First-principles data

At the hybrid DFT (HSE06) level, FrCrS₂ (R3̄m, rhombohedral) (ferromagnetic alignment) shows a calculated band gap of 2.03 eV. At the GFN1-xTB (tight binding) level, Ge₆Si₅C₃ (Cm, monoclinic) (at 6 gigapascals) shows a density of states within about 0.4 eV of the Fermi energy of 0.095 states/eV per atom. At the PET-OMat-S (machine-learned potential) level, CaCuZn₂Se₄ (I4̄2m, tetragonal) shows a shear modulus (VRH average) of 5.86 GPa, a Young's modulus E in the Hill approximation of 16.90 GPa, an elastic stiffness constant C11 of 54.77 GPa, an elastic stiffness constant C12 of 45.39 GPa, an elastic stiffness constant C13 of 45.44 GPa and an elastic stiffness constant C33 of 63.12 GPa. At the rev-vdW-DF2 level, CrMn2I6 (C2/m) (-0.5% biaxial strain in the (001) plane) shows a net magnetic moment μ of 1.55 Bohr magnetons per atom. According to DFT-PBEsol, Ca₂MgNi₄Ga₃ (P4̄m2, tetragonal) has a density of states within about 0.2 eV of the Fermi energy of 0.661 states/eV per atom. At the DFT-PBEsol level, Co5Pt4Ni (P3m1) (remark: doubtful) shows a formation energy from the elements of 0.02 eV atom⁻¹. According to r²SCAN+rVV10, GaB₂N₂Sb (Fmm2, orthorhombic) (in the GaB₂N₂As lattice) has a mean nearest-neighbour (NN) spacing of 1.615 Å and a mean distance d_avg of the 3 nearest atoms from the Sb site of 2.200 Å. According to PET-MAD-S 1.6 (machine-learned potential), Cs₂I₃BrF₂ (I4mm, tetragonal) has an elastic stiffness constant C11 of 19.45 GPa, an elastic stiffness constant C12 of 9.92 GPa, an elastic stiffness constant C13 of 7.99 GPa, an elastic stiffness constant C33 of 57.75 GPa and an elastic stiffness constant C44 of 0.23 GPa. According to DFT (r2SCAN), SnHgZn2S4 (I-42m) (-2% biaxial strain in the (001) plane) has a hole eff. mass (directional harmonic avg.) of 1.646 m0, a total energy per atom referenced to zero strain of 3.023 meV atom⁻¹ and a mean in-plane stress σ_∥ (positive = tensile) of -1.047 GPa. According to PET-OMat-S (machine-learned potential), CoRu₂Au (P4/mmm, tetragonal) has a B_0 of 211 GPa. At the hybrid DFT (HSE06) level, 2H-zinc selenide (-1.5% uniaxial strain parallel to [11̄00]) shows a calculated minimum vertical band gap of 2.335 eV, a hole eff. mass (directional harmonic avg.) of 0.372 m0, a total energy per atom referenced to zero strain of 1.269 meV atom⁻¹ and a σ (uniaxial, tension positive) of -1.159 GPa. When ZnSe (P63mc) is measured, the band gap is 2.87 eV (at 15 K, by transmission spectroscopy, on a single crystal). When unstrained ZnSe (zincblende, F-43m) is measured, the hole mass is 0.6 m_e. According to TM, Pt₂Cu₃Au₃ (P2/m, monoclinic) (P2/m-ordered, unlike-pair fraction 53%) has a density of states within about 0.2 eV of the Fermi energy of 0.400 states/eV per atom.